Calculated properties

- Nb2AgCu3 (space group P3m1): WC calculated bandgap 0.0 eV
- PbHgSeTe (space group Pmm2): PBEsol+D3(BJ) (remark: doubtful: the gap is so narrow that the bands may be crossed or inverted) calculated smallest direct gap 1.095 eV
- HfTa2C3 (space group P-3m1), (0001) in-plane biaxial strain of -2.4%: DFT-PBE a 3.128 Å, unit-cell edge length c 7.977 Å, volumetric mass density 14.16 g/cm³, average nearest-neighbor distance ⟨dNN⟩ 2.231 Å, shortest Hf nearest-neighbour distance 2.283 Å, first-shell Hf bond distance (max.) 2.283 Å
- PdPt3 (space group Pm-3m): WC mean atomic volume 15 A^3/atom
- In4Sb3P (space group P-43m), uniaxially strained by +0.75% along [110]: B3LYP+D3(BJ)-ATM calculated smallest direct gap 0.686 eV
- Mg3ZnO4 (space group Pm-3m), (001) in-plane biaxial strain of -1%: DFT-PBE mean atomic volume 10 A^3/atom
- gray Se: rev-vdW-DF2 calculated smallest direct gap 0.601 eV [observed: smallest direct gap = 1.95 eV (at an unstated temperature)]
- willemite-II Si3N4: HSE06@PBE calculated bandgap 5.6 eV [observed: Si3N4 (amorphous): band gap = 5.0 eV (approximate value)]